1. Nb1 O2 (I41/a, No. 88), [001] axis strained uniaxially by -0.8%: DFT (PBEsol) V/N 11 A^3/atom
2. Sn (Cmmm, No. 65): PET-MAD-S 1.6 (machine-learned potential) (remark: doubtful) V/N 29 A^3/atom; vs experiment: Sn (I41/amd): volume 27.06 Å³/atom (298 K, diffraction)
3. Al4 Ni1 Pt3 (R3, No. 146), [11-20] axis strained uniaxially by +1.5%: DFT (PBE) V/N 14 A^3/atom
4. LuNbO4 (P-4m2), at 2.5 GPa: DFT (PBE) V/N 11 A^3/atom
5. hexagonal GaN: DFT (PBE) V/N 12 A^3/atom; vs experiment: volume 11.52 Å³/atom (diffraction)
6. Ru3CN2 (Amm2): r2SCAN meta-GGA V/N 11 A^3/atom
7. C3 Hf1 Ta2 (Immm, No. 71), (001) biaxial strain, ε = -0.5%: r2SCAN meta-GGA V/N 11 A^3/atom
8. KBiTe2 (R-3m): DFT (PBE) V/N 38 A^3/atom
9. Ag3 Bi2 O6 Sb1 (P-3m1, No. 164): r2SCAN meta-GGA V/N 15 A^3/atom
10. C1 N4 Ti4 V1 (Immm, No. 71), (001) biaxial strain, ε = -0.5%: PET-OMAD-S (machine-learned potential) V/N 9 A^3/atom
11. Ge7Si3 (R3m), +0.5% biaxial strain in the (11-20) plane: Tersoff (force field) V/N 22 A^3/atom
12. Cu2HfGeO6 (R3), at 4 GPa: DFT (PBEsol) V/N 10 A^3/atom
13. ordered Al1.5Ga0.5O3 (R3, No. 146): SCAN (remark: doubtful: the cell isn't fully relaxed) V/N 9 A^3/atom
14. N2 Nb1 Zr1 (P4/mmm, No. 123), (001) biaxial strain, ε = +3.6%: r2SCAN meta-GGA V/N 12 A^3/atom
15. ZrPt2Si3 (Pmc21): r2SCAN meta-GGA V/N 16 A^3/atom
16. B3 Fe1 Mg1 O7 (Cmme, No. 67): PBE+U V/N 9 A^3/atom
17. Al1 Ga2 In2 N5 (Imm2, No. 44): DFT (PBEsol) V/N 13 A^3/atom
18. Ti2CTe2 (I4/mmm): rVV10 V/N 23 A^3/atom
19. AlB7P8 (Imm2), at 1 GPa: GFN1-xTB (tight binding) V/N 16 A^3/atom
20. Cd1 In1 Se1 Te1 (P4/mmm, No. 123), [110] axis strained uniaxially by +3%: CHGNet 0.3.0 (machine-learned potential) V/N 28 A^3/atom
21. Hf2TiIrSi4 (Pm), -1.5% uniaxial strain along [010]: r2SCAN meta-GGA V/N 16 A^3/atom
22. As1 Sb3 Se2 Te4 (R3m, No. 160): PBE+D3(BJ) V/N 28 A^3/atom
23. As1 P1 S4 (I-4, No. 82): DFT-LDA V/N 22 A^3/atom
24. Cl6 Ge1 K2 Sn1 (Pm, No. 6): LAK V/N 30 A^3/atom